NiRuGeSi in P21, +1% uniaxial strain parallel to [010]; PW91; cell volume per atom 13 Å³ per atom
TiAl3O6 in R3, +2.25% biaxial strain in the (0001) plane; r²SCAN; net spin moment 0.1 Bohr magnetons per atom
Al8Cu3Pt in C222, (100) in-plane biaxial strain of -1%; EAM (force field); cell volume per atom 16 Å³ per atom
Ir2CoNi5Si8 in Pm, at 6 GPa; GFN1-xTB (tight binding) (remark: doubtful: it relaxed to a cell whose proportions differ from the given one's by over 8%); cell volume per atom 13 Å³ per atom
Cu3Co5 in Pmm2; GGA-PBE; E_form 0.1 eV atom⁻¹
Sn2Cu2AuAg3 in Amm2, at 10 gigapascals; GGA-PBE; cell volume per atom 16 Å³ per atom
Al6PAs5 in Pm, (001) biaxial strain, ε_∥ = -4.5%, ε_⊥ = 0; GGA-PBEsol; harmonic average of the effective mass of holes over crystal directions 0.278 m₀; energy relative to the unstrained structure 58.15 meV atom⁻¹; average in-plane stress (tensile positive) -10.00 GPa
Cs2SnPbI6 in P4/m; PET-OMAD-S (machine-learned potential); cell volume per atom 46 Å³ per atom
Ru6GeSi in P4/mmm; r²SCAN+rVV10; net spin moment 0.7 Bohr magnetons per atom
CuInRbKCl6 in F-43m; PET-OMat-S (machine-learned potential); cell volume per atom 26 Å³ per atom
Cu2Ni in Fm-3m; vdW-DF2; E_form 0.4 eV atom⁻¹
SnCu2Au in Ama2; GGA-PBEsol; cell volume per atom 16 Å³ per atom
MnTe (manganese telluride) in P63/mmc, (11-20) biaxial strain, ε_∥ = +3%, ε_⊥ = 0; GGA-PBEsol; average nearest-neighbour interatomic distance 2.810 Å; d_min(Mn–first shell) 2.810 Å
CoCs3Br5 in I4/mcm; GGA-PBEsol; net spin moment 0.3 Bohr magnetons per atom
Ge2BiSbTe5 in Cm, (010) biaxial strain, ε_∥ = +3%, ε_⊥ = 0; GGA-PBE; average nearest-neighbour interatomic distance 2.841 Å; d_min(Te–first shell) 2.716 Å; maximum first-shell bond length around tellurium 3.695 Å
CdMgCl4, two-dimensional crystal; HSE; calculated minimum direct energy gap 5.823 eV
Mo4RuCo in R-3m, at 1.5 GPa; GGA-PBEsol; cell parameter a 3.671 Å; unit-cell parameter c 24.36 Å; density ρ 9.530 g/cc; average nearest-neighbour interatomic distance 2.464 Å; d_min(Mo–first shell) 2.414 Å; maximum first-shell bond length around molybdenum 3.137 Å
Ta2As3P in Cm, +1% uniaxial strain along [001]; GGA-PBEsol; cell volume per atom 17 Å³ per atom
NbTi in Cmmm; GGA-PBE; polycrystalline longitudinal elastic wave velocity v_l 5.298 km s⁻¹; transverse sound velocity v_t of the polycrystalline aggregate 2.339 km s⁻¹; Debye temperature (elastic) 302.2 K; vs measured: Ti0.5Nb0.5 (alloy): Debye temperature 236 K (calorimetric, read from smoothed curve through measured alloy data)
WSiC2 in P3m1, -2% biaxial strain in the (0001) plane; GGA-PBE; mean density of states in a window of roughly ±0.2 eV centred on E_F 0.410 states/eV per atom; energy relative to the unstrained structure 14.06 meV atom⁻¹; average in-plane stress (tensile positive) -9.995 GPa
rocksalt silver chloride; DFT-LDA (remark: without LO-TO splitting); ω_max(Γ) 132 1/cm; vs measured: highest zone-centre phonon 105 cm⁻¹ (290 K, far-infrared reflection)
D022 Ni3Nb; PET-MAD-S 1.6 (machine-learned potential); cell volume per atom 12 Å³ per atom; vs measured: volume 12.14 Å³/atom (diffraction)
Ti2BiSbO6 in Cm; PET-OMat-S (machine-learned potential); cell volume per atom 14 Å³ per atom
In2Au3Sb5 in R3m; GGA-PBEsol; density ρ 7.737 g/cc; average nearest-neighbour interatomic distance 2.682 Å; cell parameter a 4.447 Å; unit-cell parameter c 53.74 Å; average distance from the Au site to its 4 nearest neighbors 2.658 Å
ZnGeS2 in P4mm, keeping the ZnSnS2 lattice; rev-vdW-DF2; average nearest-neighbour interatomic distance 2.468 Å; average distance from the Ge site to its 4 nearest neighbors 2.639 Å
GeSSe, sheet; DFT-LDA; E_form -0.2 eV atom⁻¹
cubic germanium telluride; r²SCAN; calculated energy gap 0.2 eV; vs measured: GeTe (R3m): optical gap 0.8 eV (crystalline, approximate absorption edge, probably Burstein-shifted above the true gap)
SnTe2 (tin ditelluride), two-dimensional crystal; r²SCAN; minimum optical phonon frequency ω_min at the Γ point (imaginary modes negative) 68.83 1/cm
Zr3N in R-3c; GGA-PBEsol (remark: without LO-TO splitting); ω_max(Γ) 517 1/cm
Re3B in Cmcm, at 15 gigapascals; r²SCAN; maximum first-shell bond length around rhenium 2.220 Å; relative volume change -3.439 %
Al3Ga2InN6 in Cm, -0.5% uniaxial strain parallel to [001]; r²SCAN; harmonic average of the effective mass of holes over crystal directions 0.775 m₀; energy relative to the unstrained structure 0.330 meV atom⁻¹; applied uniaxial stress (σ > 0 for tension) -1.648 GPa
InTe (indium monotelluride) in P63/mmc; GGA-PBEsol; E_form -0.3 eV atom⁻¹; vs measured: InTe (I4/mcm): formation enthalpy -17.2 kcal/mol (298 K)